crystal  space group  case  functional  result  experiment
Pd4NbTa  Cmmm  under biaxial strain of +1% in the (001) plane  MACE-MPA-0 (machine-learned potential)  mean atomic volume 16.5 Å³ per atom  -
As2PTe3  Cm  -  HSE12  calculated energy band gap 0.00 eV  -
La4Ni3O8  I4/mmm  at 2 GPa  PET-OMAD-S (machine-learned potential)  mean atomic volume 13.1 Å³ per atom  La4Ni3O8 (I4/mmm) at ambient pressure: volume = 13.72 Å³/atom (diffraction)
Al2CrTi3C2  P3m1  -  r2SCAN  cell parameter a 3.000 Å; c 13.40 Å; calculated density 4.349 g cm⁻³; average nearest-neighbor distance 2.237 Å  -